Calculated properties

Experimentally, CoFe (Pm-3m) has a volume of 11.66 Å³/atom (diffraction). LDA predicts that B2 CoFe [Pm-3m, no. 221] has an atomic volume of 10.6 A^3/atom.
PET-OMat-S (machine-learned potential) predicts that Al7Te10 [R32, no. 155] (+0.5% isotropic strain within the (10-10) plane) has a strain energy of 0.206 meV per atom and a mean in-plane stress (negative in compression) of 0.180 GPa.
Measurements on ZrO2 (baddeleyite, P21/c) find a formation enthalpy of -1100.6 kJ/mol. r2SCAN gives zirconia (ZrO2) [P4_2/nmc, no. 137] an E_form of -3.72 eV/atom.
Measurements on unstrained NiSi (Pnma) find a volume of 12.09 Å³/atom (diffraction). PBEsol gives nickel monosilicide (NiSi) [Pmmn, no. 59] (-1.2% isotropic strain within the (100) plane) an atomic volume of 11.3 A^3/atom.
WC gives TiTa2 [Fd-3m] (on the lattice of HfTa2) a magnetic moment per atom of 0.35 μB per atom.
PBEsol gives Mg2ZnO3 [C2/m, no. 12] (-1% isotropic strain within the (001) plane) a min. optical phonon freq. at Γ (imag. as negative) of 140.3 cm⁻¹, an ε∞ (isotropic average) of 3.757 and a long-wavelength refractive index n∞ averaged over polarisation directions of 1.938.
GFN1-xTB (tight binding) predicts that a sheet of Mo2S3Se (+1% biaxial strain in its plane) has a strain energy of 2.030 meV per atom and an avg. in-plane σ2D (tension > 0) of 1.018 N/m.
BLYP predicts that aluminum tantalate (AlTaO4) [P-42_1m, no. 113] has a computed min. direct gap of 3.547 eV.
PBEsol gives Mn3Se2 [P4mm, no. 99] a density of electronic states g(E) within roughly 0.2 eV on either side of the Fermi level of 0.755 states/eV per atom, a spin polarization around the Fermi energy of -30.02 % and a highest spin magnetic moment among all atomic sites of 2.489 μB.
PET-OMat-S (machine-learned potential) gives PtAu [P-6m2, no. 187] (uniaxial [0001] strain of +1%, laterally clamped) a strain energy of 1.162 meV per atom and a σ (uniaxial, tension positive) of 2.183 GPa.
GW (G₀W₀@PBE) predicts that In4Se3S [P3m1] has a computed min. direct gap of 1.013 eV.
PBE predicts that RuMo4 [I4/mmm] (at 1.5 GPa) has a density of electronic states g(E) within roughly 0.2 eV on either side of the Fermi level of 0.853 states/eV per atom.
PW91 gives SnZnTe2 [R-3m, no. 166] (at 1 gigapascals) a computed energy band gap of 0.00 eV.
PBE gives In3Sn2 [Fmmm] (+2.4% biaxial strain in the (001) plane) a density of electronic states g(E) within roughly 0.2 eV on either side of the Fermi level of 0.506 states/eV per atom.
LDA predicts that NiPdGeSi [Pm, no. 6] (lattice parameters set to PtPdGeSi values) has a density of electronic states g(E) within roughly 0.2 eV on either side of the Fermi level of 0.302 states/eV per atom.
HSE06 gives a sheet of GeBi2Te4 a computed min. direct gap of 1.543 eV.
PBEsol gives K3ClI2 [P-3m1, no. 164] (-2.4% isotropic strain within the (11-20) plane) (remark: without LO-TO splitting) an ω_max(Γ) of 159 cm⁻¹.
When LiCl (Fm-3m) is measured, the bulk modulus is 28.73 GPa (rock salt, 300 K, adiabatic, ultrasonic pulse). PBEsol+SOC gives B1 lithium chloride a compression modulus of 35 GPa.
PBE predicts that Pb2HfZrO6 [I4/m, no. 87] has an effective mass of electrons of 0.30 m0.
As measured, WS2 (P63/mmc) has a volume of 17.68 Å³/atom (diffraction). GFN1-xTB (tight binding) predicts that tungsten disulfide (WS2) [P6_3/mmc, no. 194] has an atomic volume of 17.1 A^3/atom.
PBE+D3 predicts that CuAu-I ordered In0.5Ga0.5As has an energy difference ΔE with respect to the Cm phase of 5.00 meV per atom.
PBEsol predicts that NaAgO [F-43m, no. 216] (remark: doubtful; without LO-TO splitting) has an ω_max(Γ) of 295 cm⁻¹.
HSE06 gives Ti3GeO8 [Cmmm, no. 65] (lattice parameters set to Sn3GeO8 values) a computed energy band gap of 2.78 eV.
rigid-ion Morse (force field) predicts that Cu2O [Pn-3m] (+1.2% biaxial strain in the (110) plane) has a min. optical phonon freq. at Γ (imag. as negative) of -30.45 cm⁻¹.
r2SCAN predicts that Cr2HfZrN4 [P2/m, no. 10] (lattice parameters set to Cr2HfTiN4 values) has a density of electronic states g(E) within roughly 0.2 eV on either side of the Fermi level of 0.196 states/eV per atom, a spin polarization around the Fermi energy of -69.75 % and a highest spin magnetic moment among all atomic sites of 2.384 μB.
HSE06@PBE predicts that SnGeSi6 [P-42m] (+0.75% uniaxial strain along [110]) has a computed min. direct gap of 0.663 eV.
In experiments on SiO2 (P41212), the formation enthalpy is -906.9 kJ/mol (α-cristobalite, 298 K). LDA predicts that low cristobalite (silica) has an E_form of -3.02 eV/atom.
PBE predicts that Mg4ZnS2Te3 [R3m, no. 160] has an atomic volume of 28.6 A^3/atom.
HSE03 gives NbTa3O8 [Cm] a computed energy band gap of 0.00 eV.
MACE-MPA-0 (machine-learned potential) predicts that MnFe2Ni3 [P2/m, no. 10] has a compression modulus of 158 GPa.
rigid-ion Morse (force field) predicts that MgCoO2 [P3m1, no. 156] (remark: not the ground state) has a C44 of 40.01 GPa.
PBE predicts that Zr2Ni2In [P4/mbm, no. 127] has a magnetic moment per atom of 0.00 μB per atom.